Cs2AuCuO2 (C2/m), (010) surface, 11.6 Å film by DFT (PBEsol) => mean distance to the closest neighbouring atom 2.199 Å, distance between the top and bottom atomic planes of the slab 8.807 Å, shortest interatomic distance d_min 1.812 Å
MgCu2O3 (Pmmn) by DFT-LDA => density of states within about 0.4 eV of the Fermi energy 0.351 states/eV per atom
ZrCuSiP (P4/nmm), (100) surface, 7.1 Å film by PBE+rVV10L => vacuum work function 4.74 eV
Zr3GeO8 (I-42m), neutral Ge-on-Zr antisite (8-fold site), 24-atom cell, from the pure elements by PET-OMat-S (machine-learned potential) => formation enthalpy 8.17 eV
Sn5MgO6 (Pm), isolated sheet, 1-layer by revTPSS (remark: doubtful) => orientationally averaged effective hole mass (harmonic average) 4.526 mₑ
hcp Co (P63/mmc), Zn substituting for Co, 6.25% Zn by rVV10 => density of states within about 0.4 eV of the Fermi energy 1.030 states/eV per atom, electron spin polarization in an energy window around E_F -45.97 %, total spin magnetic moment of the cell 22.53 μ_B, largest on-site spin moment 1.544 μ_B
Mg2Pb (magnesium plumbide), thin (110)-oriented layer, thickness ~10 Å, Cd replacing the outermost Pb atoms by DFT (PBE) => mean distance to the closest neighbouring atom 2.940 Å, separation of the outermost nuclei along the surface normal 7.476 Å, nearest-neighbor distance between a substituted site and the rest of the film 2.913 Å
geikielite (magnesium titanate) (R-3), substitutional Sb impurity at the Ti site, 1 out of 8 by DFT (PBE) => length of lattice vector a 5.140 Å, c 14.03 Å, mean dopant-site bond length (CN = 3) 2.054 Å, volumetric strain based on volume per atom 2.034 %
YAlO3 (yttrium orthoaluminate) (R3), substitutional P impurity at the O site (next to 2 Al), 16.7% P-doped by DFT-LDA => computed largest spacing between adjacent energy levels near the Fermi level 2.387 eV, computed E_gap (HOMO-LUMO) 0.000 eV
alpha-tin monoselenide, isolated sheet, 1-layer by HSE06@PBE => computed energy gap 1.29 eV [expt.: SnSe (alpha phase monolayer, staggered black-phosphorus type, Pnma): band gap = 2.12 eV (monolayer, film, 4.2 K, scanning tunneling spectroscopy)]
ordered Sn0.5Ge0.5O2 (Cmmm) by DFT (PBEsol) => volume per atom 10.8 A^3/atom
chalcopyrite silver thiogallate by PET-OMAD-S+D3(BJ) (machine-learned potential) => volume per atom 20.3 A^3/atom [expt.: volume = 21.15 Å³/atom (diffraction)]